{"compound": "C6H8O4", "space_group": "P1", "system": "at 1 GPa", "method": "HSE06+D3", "V/N [Å³ per atom]": 8, "experiment": "C6H8O4 (P1) at ambient pressure: volume 9.21 Å³/atom (293 K, diffraction)"}